First-principles data

Task: estimate the HSE06 result for CsHg2F6 (P4/mmm).
Answer: volume 19.6 Å³/atom

Task: estimate the r²SCAN+U result for CrVMoO7 (P-1).
Answer: energy of formation -2.18 eV/atom

Q: What does PBEsol+DMFT at 600 K give for KY2NiO5 (Pnma) (double counting: following, kelvin: 600)?
A: The magnetic ions' share of the states at the poorer edge of that gap is 43 %.

Q: What does r²SCAN+rVV10 give for Sr3Ga2As4 (C2/c)?
A: The density is 4.86 g/cm³, the energy above competing phases is -7 meV/atom and the cohesive energy is 3.74 eV/atom.
As measured, Sr3Ga2As4 (C2/c) has a density of 4.847 g/cm³ (single crystal, 200 K, calculated from X-ray cell).

Q: What does r²SCAN+rVV10 give for Na2Fe2OS2 (I4/mmm)?
A: The density is 3.55 g/cm³, the energy above competing phases is 73 meV/atom and the cohesive energy is 4.12 eV/atom.

Task: estimate the r2SCAN result for dimanganese phosphide (P4/nmm).
Answer: largest atomic moment 3.45 μB, magnetisation 0.00 T, size of the spin polarisation at Fermi level 0.0 % and lead of parallel spins over the best other order -91.1 meV per magnetic atom
In the lab, Mn2P (hexagonal, P-62m) shows an ordered moment of 0.02 μB (for Mn, 4.2 K, Mn I site).

Q: What does r²SCAN+U give for MnAl2SiO6 (C2)?
A: The largest atomic moment is 4.18 μB and the lead of parallel spins over the best other order is -35.9 meV per magnetic atom.

Task: estimate the HSE06 result for NaLi3(SO4)2 (P1).
Answer: calculated least direct gap 7.23 eV, density 2.25 g/cm³ and energy above competing phases 24 meV/atom

Task: estimate the r²SCAN+rVV10 result for RbAu3S2 (P-3m1).
Answer: bulk modulus 20 GPa

Task: estimate the rev-vdW-DF2 result for (NS2F4)(BrF2) (P1).
Answer: energy of formation -1.05 eV/atom

Task: estimate the r²SCAN+rVV10 result for germanium dioxide (P4_12_12).
Answer: shear modulus 26 GPa and Young's modulus 56 GPa
Experiment gives GeO2 (amorphous) a Young's modulus of 43 GPa. Experiment gives GeO2 (tetragonal, P42/mnm) a shear modulus of 150 GPa.

Task: estimate the r2SCAN result for Cs3InO3 (C2/m).
Answer: energy of formation -1.52 eV/atom

Task: estimate the r²SCAN+rVV10 result for Ge(SO4)(TeO3) (P3).
Answer: volume 12.9 Å³/atom

Task: estimate the r²SCAN+rVV10 result for zinc selenite (R-3).
Answer: volume 13.0 Å³/atom
Experimentally, ZnSeO3 (Pbca) has a volume of 13.40 Å³/atom (diffraction).

Task: estimate the r²SCAN+U+V result for cobalt(III) oxide (R-3c) (element: Co).
Answer: mean U by linear response in r2SCAN 7.82 eV and mean V to the ligands by linear response in r2SCAN 1.19 eV

Task: estimate the r²SCAN+rVV10 result for Ba2PtAuBi6 (Fm-3m).
Answer: energy of formation -0.24 eV/atom